Task: estimate the r2SCAN result for CoMnS2 [#156].
Answer: volume 20 Å³/atom

Q: What does r2SCAN give for Zr2VGe3Sb3 [#129]?
A: The volume is 20 Å³/atom.

Q: What does r²SCAN+rVV10 give for TiCrGe [P-62m]?
A: The volume is 15 Å³/atom.

When FeCr2S4 (Fd-3m) is measured, the volume is 17.83 Å³/atom (diffraction).
Q: What does r²SCAN+rVV10 give for spinel iron chromium sulfide?
A: The volume is 17 Å³/atom.

Task: estimate the r2SCAN result for BaSrSiO4 [P3m1].
Answer: volume 16 Å³/atom

Q: What does r²SCAN+U give for CoPt2ScO6 [#74]?
A: The volume is 11 Å³/atom.

Q: What does r2SCAN give for Fe7NiN2 [#38]?
A: The volume is 11 Å³/atom.

Task: estimate the r²SCAN+U result for BeMnAl2O6 [#4].
Answer: volume 8 Å³/atom

Task: estimate the r2SCAN result for EuRhCuP2 [#129].
Answer: volume 17 Å³/atom

Q: What does PBE give for MnFeCoRh [F-43m]?
A: The volume is 13 Å³/atom.

Q: What does r2SCAN give for Cs2VF6 [I4/mmm]?
A: The volume is 20 Å³/atom.

Q: What does r²SCAN+rVV10 give for Cs2NiAs2 [#63]?
A: The volume is 31 Å³/atom.

In experiments on Ba2FeWO6 (I4/mmm), the volume is 13.38 Å³/atom (diffraction).
Task: estimate the HSE06 result for Ba2FeWO6 [#99].
Answer: volume 14 Å³/atom

As measured, Se (P21/c) has a volume of 28.47 Å³/atom (173 K, diffraction).
Q: What does PBE give for selenium [#166]?
A: The volume is 26 Å³/atom.

Task: estimate the r2SCAN result for Mg2PdPtTe2 [P-4m2].
Answer: volume 21 Å³/atom

Q: What does HSE06 give for Cs2BaF4 [#55]?
A: The volume is 26 Å³/atom.

Experiment gives Cu2Sb (P4/nmm) a volume of 16.28 Å³/atom (diffraction).
Q: What does PBE give for cuprostibite (dicopper antimonide)?
A: The volume is 17 Å³/atom.

Q: What does PBE give for Mn3SnC [#166]?
A: The volume is 12 Å³/atom.

Q: What does r²SCAN+rVV10 give for AgCo2GaSe4 [Pmn21]?
A: The volume is 23 Å³/atom.

Q: What does r²SCAN+rVV10 give for Ti2HgB2F2 [#164]?
A: The volume is 13 Å³/atom.

Q: What does PBE give for TaNbBN [#63]?
A: The volume is 11 Å³/atom.

Task: estimate the r2SCAN result for Pd2BeSi [#4] (without spin polarization).
Answer: volume 13 Å³/atom

Task: estimate the r2SCAN result for Pb3Bi2Ge3O12 [#176].
Answer: volume 16 Å³/atom

Q: What does r²SCAN+rVV10 give for BaPb3Br4F4 [#99]?
A: The volume is 23 Å³/atom.

Q: What does PBEsol give for YPt2Si2 [#129]?
A: The volume is 17 Å³/atom.

Task: estimate the r2SCAN result for YSn [#63].
Answer: volume 28 Å³/atom

Q: What does PBE give for Sn2AsSe [#123]?
A: The volume is 26 Å³/atom.

Q: What does PBE give for TaVCo2Sb2 [I-42d]?
A: The volume is 17 Å³/atom.

When PbO (P4/nmm) is measured, the volume is 19.68 Å³/atom (77 K, diffraction).
Task: estimate the HSE06+D3 result for lead(II) oxide [#160].
Answer: volume 18 Å³/atom

Q: What does r2SCAN give for BaNiAs2 [#51]?
A: The volume is 26 Å³/atom.

Task: estimate the r2SCAN result for LaIrGe [#62] (without spin polarization).
Answer: volume 20 Å³/atom

Q: What does PBE give for TiTa4SiC4 [P63mc] (no spin)?
A: The volume is 12 Å³/atom.